First-principles data

[PET-MAD-S 1.6 (machine-learned potential)] Mg5ZnSe3Te3 (space group P3m1, no. 156), -0.75% (11-20) biaxial strain: atomic volume = 29 Å³ per atom
[r2SCAN-L] K2BaIrO5 (space group Immm), at 6 GPa: atomic volume = 15 Å³ per atom
[LDA] Zn3SeTe2 (space group I-4m2, no. 119): atomic volume = 25 Å³ per atom
[MACE-MPA-0 (machine-learned potential)] SnSi8C (space group R3m, no. 160), P = 6 GPa: atomic volume = 18 Å³ per atom
[GGA-PBEsol] Y4N2STeSe (space group P1, no. 1): atomic volume = 22 Å³ per atom
[vdW-DF-C09] MoO3-II (space group P21/m): atomic volume = 12 Å³ per atom; vs observed: MoO3 (Pnma): volume 12.69 Å³/atom (diffraction)
[r2SCAN+rVV10] magnesium cyanamide (space group R-3m, no. 166): atomic volume = 11 Å³ per atom
[SevenNet-l3i5 (machine-learned potential)] Ta7Co6 μ phase, -0.5% (0001) biaxial strain: atomic volume = 14 Å³ per atom
[HSE06] Pd2PtGa2 (space group C2, no. 5): atomic volume = 16 Å³ per atom
[r²SCAN] Hf3Cr2In3 (space group Immm, no. 71) (remark: not the ground state): atomic volume = 20 Å³ per atom
[r2SCAN+D3(BJ)] carbon monoxide (space group Pnma, no. 62), P = 0.5 GPa: atomic volume = 18 Å³ per atom
[PET-OMat-S (machine-learned potential)] IrCoNi2Si8 (space group R-3m, no. 166), P = 6 GPa: atomic volume = 13 Å³ per atom
[SevenNet-l3i5 (machine-learned potential)] Sc5Co4In (space group P4/mmm, no. 123): atomic volume = 17 Å³ per atom
[rVV10] In3Se4 (space group R-3m, no. 166): atomic volume = 26 Å³ per atom
[r²SCAN] NbV3CN3 (space group P3m1): atomic volume = 10 Å³ per atom
[r2SCAN+D3(BJ)] β-lead(II) oxide (space group Pbcm, no. 57), +1.6% axial strain in the [001] direction: atomic volume = 19 Å³ per atom; vs observed: unstrained PbO (Pbcm): volume 19.08 Å³/atom (diffraction)
[HSE06] Sc2Ag2Cu2InSn (space group P-4m2, no. 115): atomic volume = 18 Å³ per atom
[r²SCAN] antifluorite Mg2Ge (space group Fm-3m), +1% uniaxial strain along [001]: atomic volume = 22 Å³ per atom
[OFR2] ScHfN (space group P-6m2, no. 187), P = 7.5 GPa: atomic volume = 14 Å³ per atom
[r²SCAN] TiNbWRu3 (space group P4mm): atomic volume = 15 Å³ per atom
[rVV10] C5H3Br2N (space group Fmm2): atomic volume = 14 Å³ per atom
[r²SCAN] gamma-MoC (space group P-6m2): atomic volume = 10 Å³ per atom
[rVV10] C6H10O6 (space group C2), at 4 GPa: atomic volume = 8 Å³ per atom; vs observed: C6H10O6 (C2) at ambient pressure: volume 9.23 Å³/atom (296 K, diffraction)
[vdW-DF3-opt1] Ru2CuAl3 (space group P4/mmm): atomic volume = 13 Å³ per atom